DFT results

Q: What does WC give for a freestanding sheet of VS2 (vanadium disulfide) (in the TaS2 lattice)?
A: The density of states within about 0.2 eV of the Fermi level is 0.434 states/eV per atom, the spin polarisation near the Fermi level is 47.24 % and the largest spin moment on one atom is 1.067 μB.

Q: What does PBE+D3(BJ) give for monoclinic CdHgCl4 [C2/m, No. 12]?
A: The lowest optical phonon at the zone centre (negative if imaginary) is 33.38 cm⁻¹ and the mean electronic relative permittivity is 3.837.

Q: What does RPBE give for Y2MnFePb2 [P-4m2]?
A: The formation energy is -0.13 eV per atom.

Task: estimate the PBE result for trigonal Sc2AlN3 [P-3m1, No. 164].
Answer: elastic constant C33 463.2 GPa and elastic constant C44 133.6 GPa

Q: What does PBEsol give for a freestanding sheet of BiCl3 (bismuth chloride) (biaxial in-plane strain ε = -1.2%)?
A: The ionization potential is 7.68 eV.

Q: What does Tersoff (force field) give for trigonal GeSi2 [P3m1, No. 156] ((11-20) biaxial strain, ε = -2.4%)?
A: The energy relative to the unstrained cell is 15.19 meV/atom and the mean in-plane stress, positive in tension is -5.014 GPa.

Task: estimate the HSE06@PBE result for tetragonal Mg2SO [P4/mmm, No. 123] ((001) biaxial strain, ε = -0.5%).
Answer: calculated smallest direct gap 4.653 eV

Q: What does r2SCAN give for ZnHfO3 [Cm]?
A: The hole mass (harmonic mean over directions) is 2.722 m_e.

Q: What does GFN1-xTB (tight binding) give for rhombohedral Ga7PAs6 [R3m, No. 160]?
A: The volume is 23.8 Å³ per atom.

Q: What does PBE give for orthorhombic MoRuN2 [Cmc2_1, No. 36] ((001) biaxial strain, ε = -1%)?
A: The lattice constant a is 5.632 Å, the lattice constant b is 9.658 Å, the lattice constant c is 5.854 Å, the density is 9.389 g/cm³, the mean distance to the nearest neighbour is 2.053 Å and the shortest distance from Mo to its first shell of neighbours is 2.059 Å.

Task: estimate the PBE result for AlAs (aluminum arsenide) ((001) biaxial strain, ε = +1%).
Answer: calculated band gap 1.40 eV
As measured, unstrained AlAs (zincblende, F-43m) has a band gap of 2.15 eV (298 K).

Q: What does PBEsol give for Ge3Si3N8 [R3] (+1% biaxial strain in the (10-10) plane) (remark: doubtful)?
A: The hole mass (harmonic mean over directions) is 1.281 m_e and the energy relative to the unstrained cell is 2.799 meV/atom.

Task: estimate the PBEsol result for a freestanding sheet of In4TeSSe2 (remark: doubtful).
Answer: electron affinity 4.50 eV

Q: What does PBE give for monoclinic RuRhCo2 [Cm, No. 8] ((010) biaxial strain, ε = +1%)?
A: The density of states within about 0.2 eV of the Fermi level is 1.321 states/eV per atom, the mean Fermi velocity is 2.699 10⁵ m/s, the spin polarisation near the Fermi level is -1.47 %, the largest spin moment on one atom is 1.474 μB, the energy relative to the unstrained cell is 2.959 meV/atom and the mean in-plane stress, positive in tension is 4.019 GPa.

Task: estimate the PBE result for orthorhombic HfMoN2 [Imm2, No. 44] (-1.5% strain along the [100] axis, no transverse cell relaxation).
Answer: mean distance to the nearest neighbour 2.201 Å, shortest distance from N to its first shell of neighbours 2.185 Å and longest distance from N to its first shell of neighbours 2.278 Å

Q: What does GW (G0W0@PBE) give for thallium indium disulfide-II?
A: The calculated smallest direct gap is 1.677 eV.
Experiment gives TlInS2 (layered, C2/c) a smallest direct gap of 2.58 eV (10 K, absorption and reflection spectroscopy).